| compound | symmetry | case | theory | remark | result | expt. |
|---|---|---|---|---|---|---|
| CdZnO2 | P3m1 | - | AM05 | - | volume 14.0 Å³/atom | - |
| Ti5C3Si2 | C2/m | at 3 GPa | LDA | - | volume 11.6 Å³/atom | - |
| AgAlSeTe | #9 | - | HSE06@PBE | - | computed band gap 1.91 eV | - |
| CdZnBr4 | - | isolated sheet | HSE06 | - | ionization energy 7.99 eV | - |
| Ga2AlN3 | #156 | +3% uniaxial strain along [11-20] | PW91 | - | hole mass (harmonic mean over directions) 0.448 m_e; energy relative to the unstrained cell 8.258 meV/atom; uniaxial stress, positive in tension 7.537 GPa | - |
| Hg2SSe | #156 | +2% uniaxial strain along [0001] | Stillinger-Weber (force field) | - | volume 26.8 Å³/atom | - |
| CdZn3S2Te2 | #38 | Imm2 order | PBE+D3(BJ) | - | computed band gap 0.54 eV | - |
| NiCoIn | #194 | - | MACE-MPA-0 (machine-learned potential) | - | volume 14.1 Å³/atom | - |
| YGaAlN3 | #156 | on the lattice of YScAlN3 | GW (G₀W₀@PBE) | - | computed band gap 1.76 eV | - |
| ZnSnNAs | R3m | - | PET-OMAD-S (machine-learned potential) | - | lowest optical phonon at the zone centre (negative if imaginary) 63.73 cm⁻¹ | - |
| TaVSe5 | #65 | - | LAK | doubtful: it includes the strain energy of another functional's geometry | formation energy -0.19 eV/atom | - |
| Nb4SiTe4 | - | isolated sheet | PBE0@PBE | doubtful: the step to a band edge, which was taken from another method's bands, may not hold here | computed band gap 0.93 eV | - |
| Ga5AlP6 | #156 | - | MACE-MPA-0 (machine-learned potential) | - | volume 21.0 Å³/atom | - |
| SnPI | #156 | - | r²SCAN+rVV10 | - | formation energy -0.17 eV/atom | - |
| Zn2TiMnO6 | P4/mmm | - | PBE+U | - | net magnetic moment 0.32 μB/atom | - |
| PdCuP | #189 | - | PBEsol | - | density of states within about 0.2 eV of the Fermi level 0.347 states/eV per atom | - |
| rock-salt ZnO | Fm-3m | -1% biaxial strain in the (001) plane | PBE | - | volume 10.0 Å³/atom | unstrained ZnO (P63mc): volume 11.90 Å³/atom (293 K, diffraction) |
| α-HgI2 | #137 | +2.4% biaxial strain in the (001) plane | LDA | - | computed band gap 0.82 eV | unstrained HgI2 (P42/nmc): band gap 2.13 eV (300 K) |
| Ta3NbFe2C | #227 | - | PBE | - | net magnetic moment 0.45 μB/atom | - |
| VMnFe4 | #187 | - | WC | doubtful | largest spin moment on one atom 3.017 μB | - |
| Sr2TiRuO6 | P4/mmm | - | PBEsol | - | density of states within about 0.2 eV of the Fermi level 0.355 states/eV per atom | - |
| FePt2Ni | P4/mmm | - | WC | - | density of states within about 0.2 eV of the Fermi level 0.853 states/eV per atom; mean Fermi velocity 3.538 10⁵ m/s; spin polarisation near the Fermi level -52.68 %; largest spin moment on one atom 3.123 μB | - |
| HfZrGe2O8 | #119 | - | PBE | - | bulk modulus 194 GPa | - |
| fluorite-type PbF2 | - | - | r2SCAN | - | static dielectric constant 31.1 | static permittivity 29.3 (cubic, temperature doubtful, printed as about 20 K) |
| AuLiAl4 | #66 | - | PBE | doubtful: it includes the strain energy of another functional's geometry | formation energy -0.18 eV/atom | - |
| NiO2 | #87 | - | LDA | - | computed smallest direct gap 0.585 eV | - |
| Li4HgGeO4 | #12 | - | PBEsol | - | volume 10.7 Å³/atom | - |
| RbLiNb2O6 | R32 | - | HSE06@PBE | - | computed band gap 3.62 eV | - |
| CuIn3 | #12 | - | optB88-vdW | - | density of states within about 0.2 eV of the Fermi level 0.378 states/eV per atom; mean Fermi velocity 10.40 10⁵ m/s | - |
| TaNbVC2 | #160 | +1.5% uniaxial strain along [0001] | PET-OMAD-S (machine-learned potential) | - | volume 11.8 Å³/atom | - |
| Cu2CN2 | #139 | -0.75% biaxial strain in the (100) plane | r2SCAN | - | volume 12.1 Å³/atom | - |
| chalcopyrite CuGaSe2 | I-42d | +0.5% uniaxial strain along [001] | PBEsol+D3(BJ) | - | lowest optical phonon at the zone centre (negative if imaginary) 56.17 cm⁻¹ | - |